DFT results

At the HSE03 level, monoclinic In$_2$Al$_2$N$_3$As in C2 (in the unit cell of In$_2$Al$_2$N$_3$P) shows a computed minimum direct band gap of 0.779 eV.

At the HSE06 hybrid DFT level, orthorhombic magnesium lead tin sulfide MgPb$_2$Sn$_2$S$_5$ in Imm2 (in the unit cell of MgPb$_2$Sn$_2$Se$_5$) (remark: doubtful: the cells may differ in a second way, such as a distortion that only some of them made, so their differences needn't come from the stated change) shows a computed minimum direct band gap of 1.249 eV.

At the WC level, ScSbO4 in Cmmm (-0.8% uniaxial strain along [010]) shows a computed minimum direct band gap of 1.370 eV.

According to HSE06 hybrid DFT, HgI3 in C2 (remark: doubtful: it relaxed to a cell whose proportions differ from the given one's by over 8%) has a computed minimum direct band gap of 2.847 eV.

According to HSE06 hybrid DFT, rhombohedral KLiSe$_6$At$_2$ in R3 has a computed minimum direct band gap of 1.716 eV.

According to HSE06 hybrid DFT, Zn4InGaO7 in P63/mmc has a computed minimum direct band gap of 2.794 eV.

According to evGW0@PBEsol, trigonal barium copper selenide BaCu$_2$Se$_2$ in P$\bar{3}$m1 (in the unit cell of SrCu$_2$Se$_2$) has a computed minimum direct band gap of 1.443 eV. Measurements on unstrained BaCu2Se2 (Pnma) find a band gap of 1.8 eV (powder, 295 K, diffuse reflectance).

According to AM05, trigonal Cs$_3$F$_2$Cl in P$\bar{3}$m1 has a computed minimum direct band gap of 4.987 eV.

According to RS-DDH, tetragonal LiIn$_2$SbTe$_2$ in I$\bar{4}$m2 ((110) biaxial strain, ε$_∥$ = +1.5%, ε$_⊥$ = 0) has a computed minimum direct band gap of 0.997 eV.

At the evGW@r2SCAN level, SbN9 in R-3 (at 8 GPa) shows a computed minimum direct band gap of 3.944 eV.

At the MS1 level, trigonal barium titanium tungsten oxide BaTiWO$_6$ in P312 shows a computed minimum direct band gap of 3.528 eV.

At the HSE06 hybrid DFT level, wurtzite AlN in P63mc (-2.4% biaxial strain in the (11-20) plane, other dimensions held) shows a computed minimum direct band gap of 6.025 eV. In experiments on unstrained AlN (P63mc), the band gap is 6.1 eV (direct).